Within PBEsol, the (100) surface of YTaO4 (P21) (10.2 Å film) is found to have an electron affinity of 3.88 eV.

The (11$\bar{2}$0) facet of rhombohedral sodium niobate (No. 161) (11.0 Å thick film) was studied in MACE-MPA-0 (machine-learned potential), where its surface energy equals 0.82 J/m².

Within PET-OMAD-S (machine-learned potential), a neutral carbon vacancy (next to 3 Nb and 3 W) in WNb$_{2}$TaC$_{2}$ (No. 156) (vs. pure elements, 24 atoms/cell) is found to have a defect formation energy of 2.05 eV.

Within LDA, the (11$\bar{2}$0) facet of YNaAsBr (No. 160) (4.1 Å thick film) is found to have a computed smallest direct gap of 1.367 eV.

HgS (P63mc) was studied in LDA, where its volume equals 25.1 Å³ per atom. Experiment gives HgS (F-43m) a volume of 25.05 Å³/atom (diffraction).

The (11-20) surface of CdGePAs (R3m) (6.2 Å film) was studied in PBE (remark: doubtful: it includes the strain energy of another functional's geometry), where its surface energy equals 0.44 J/m².

Within revTPSS, a neutral Mg-on-Zn antisite in MgZnO2 (R-3m) (28-atom cell, from the pure elements) (remark: doubtful: it includes the strain energy of another functional's geometry) is found to have a defect formation energy of -2.96 eV.

Within PBE, AlInO$_{3}$ (No. 74) is found to have a lattice constant a of 5.309 Å, a lattice constant b of 7.602 Å and a lattice constant c of 5.102 Å.

Within r2SCAN+D3(BJ), the (11-20) surface of In2Ga3As5 (R3m) (8.2 Å film) is found to have an electron affinity of 3.86 eV.

NiAs-type AuSn was studied in PBE, where its volume equals 23.8 Å³ per atom. In experiments on it, the volume is 22.35 Å³/atom (diffraction).

The (010) facet of IrTiO$_{4}$ (No. 65) (13.0 Å thick film) was studied in PW91, where its density of states within about 0.2 eV of the Fermi level equals 0.486 states/eV per atom.

Within r2SCAN, neutral indium on the aluminum site (next to 3 N and 1 P) in Al$_{3}$In$_{3}$N$_{4}$P$_{2}$ (No. 156) (36-atom simulation cell) is found to have a mean outward shift of the defect site's first shell of neighbours of 0.242 Å and a largest shift of a host atom of 0.257 Å.